Within PET-OMat-S+D3(BJ) (machine-learned potential), LuCuO2 [P63/mmc] is found to have an elastic constant C44 of 33.39 GPa and a Poisson's ratio (Hill average) of 0.312.
Within DFT (r2SCAN), ordered Hg0.4Zn0.6S0.6Te0.4 [R3m] is found to have a lowest optical phonon at the zone centre (negative if imaginary) of 16.89 cm⁻¹.
NbRu2Cu [P4/mmm] was studied in MACE-MPA-0 (machine-learned potential) (remark: doubtful: it relaxed to a cell whose proportions differ from the given one's by over 8%), where its lowest optical phonon at the zone centre (negative if imaginary) equals 110.1 cm⁻¹.
CsI2Cl [R-3m] was studied in hybrid DFT (HSE06), where its calculated band gap equals 2.4 eV.
LaH2I [R-3m] was studied in HSE06+D3(BJ), where its energy of formation equals -1.3 eV/atom.
Within hybrid DFT (HSE06), Al5P3Se3 [Pmm2] is found to have an energy of formation of -0.8 eV/atom.
Within PET-OMAD-S+D3(BJ) (machine-learned potential), ordered K0.5Li0.5BeAs [P-3m1] (remark: doubtful: it relaxed to a cell whose proportions differ from the given one's by over 8%) is found to have a bulk modulus of 54 GPa.
KLiMgTe2 [P3m1] was studied in WC, where its hole mass (harmonic mean over directions) equals 0.622 m_e.
NbCr2Si [Ama2] (on the lattice of Ta2NbSi) was studied in hybrid DFT (HSE06), where its calculated band gap equals 0.0 eV.
YHBrI [P63mc] (at 2 GPa) was studied in r2SCAN+rVV10, where its volume equals 23 Å³/atom.
Within DFT (r2SCAN), Cu3Ag3Al2 [P-62m] is found to have a resistivity from phonons at 300 K (in the basal plane) of 9.777 μΩ cm, a resistivity from phonons at 300 K (along c) of 6.519 μΩ cm, an electron-phonon coupling constant λ of 0.223 and an electrons' mean free path at 300 K of 20.21 nm.
Within MACE-MPA-0 (machine-learned potential), CdTe [R3m] is found to have a highest zone-centre vibration of the computed cell of 146.1 cm⁻¹.
RbIn4I5 [I4/m] (+1.5% biaxial strain in the (001) plane) was studied in hybrid DFT (HSE06) (remark: without LO-TO splitting), where its top optical phonon equals 99 cm-1.
HfTi2SiC4 [P3m1] (+1.6% biaxial strain in the (0001) plane) was studied in r2SCAN+D3(BJ)-ATM, where its lowest optical phonon at the zone centre (negative if imaginary) equals 85.24 cm⁻¹.
Mg3Ti3In2 [Amm2] was studied in DFT (LDA), where its density of states within about 0.2 eV of the Fermi level equals 0.754 states/eV per atom.
PtPd2In3 [P4/mmm] was studied in SG4, where its energy of formation equals -0.5 eV/atom.
Within DFT (PBEsol), CsNaCdS2 [I-4m2] is found to have a volume of 27 Å³/atom.
Within HISS, Be2Ti [P6/mmm] is found to have a volume of 11 Å³/atom.
PdPt2Bi2 [R-3m] (+1% biaxial strain in the (0001) plane) was studied in SevenNet-0 (machine-learned potential), where its volume equals 22 Å³/atom.
Experimentally, unstrained GaAs (F-43m) has a volume of 22.59 Å³/atom (diffraction). SC16 GaAs [Pa-3] (+1% uniaxial strain along [001]) was studied in Tersoff (force field), where its volume equals 21 Å³/atom.
Cs4KCuO2Se [P4/mmm] was studied in DFT (LDA) (remark: doubtful), where its mean electronic relative permittivity equals 3.698 and its long-wavelength refractive index (mean over directions) equals 1.923.
Within DFT (PBEsol), Ca2SnTe3 [Immm] (-1% uniaxial strain along [010]) (remark: doubtful) is found to have a static permittivity of 36.
Within DFT (PBEsol), Y3ZnAlIn [I4/mmm] is found to have a density of states within about 0.4 eV of the Fermi level of 0.597 states/eV per atom, a shear modulus (Hill average) of 38.32 GPa, a Young's modulus (Hill average) of 96.72 GPa, a highest zone-centre vibration of the computed cell of 236.1 cm⁻¹, an energy of mixing from Y3ZnAl2 and Y3ZnIn2 in the P4/mmm structure of 10.12 meV/atom and a Poisson's ratio (Hill average) of 0.262.
Within DFT (PBEsol), CsRbCa2P2 [P4mm] (remark: without LO-TO splitting) is found to have a top optical phonon of 246 cm-1.
Ti2VSn [Ama2] was studied in AM05, where its density of states within about 0.2 eV of the Fermi level equals 1.683 states/eV per atom.
In3Ga2AlP6 [Pmm2] was studied in DFT (r2SCAN), where its lowest optical phonon at the zone centre (negative if imaginary) equals 54.20 cm⁻¹, its mean lattice thermal conductivity at 300 K equals 30.38 W/(m K) and its mean lattice thermal conductivity at 300 K with a single isotope of each element equals 30.79 W/(m K).
CdZn3Se4 [P-4m2] (-1.5% biaxial strain in the (110) plane) was studied in PBEsol+U, where its volume equals 23 Å³/atom.
Ti2TaVC4 [P2/m] was studied in hybrid DFT (HSE06) (remark: doubtful: it includes the strain energy of another functional's geometry), where its energy of formation equals -0.9 eV/atom.
Na2GeBr4 [Cmmm] was studied in DFT (PBEsol) (remark: doubtful), where its hole mass (harmonic mean over directions) equals 1.892 m_e.
ordered Ba0.5Ca0.5InAlTe4 [P422] (-2% biaxial strain in the (001) plane) was studied in PET-MAD-S 1.6 (machine-learned potential), where its energy relative to the unstrained cell equals 4.745 meV/atom and its mean in-plane stress, positive in tension equals -1.101 GPa.
CaWS4 [I41/a] was studied in DFT (r2SCAN) (remark: doubtful), where its mean electronic relative permittivity equals 6.252 and its long-wavelength refractive index (mean over directions) equals 2.500.
Au2AgZn [Pm] was studied in DFT (PBEsol), where its energy of formation equals -0.1 eV/atom.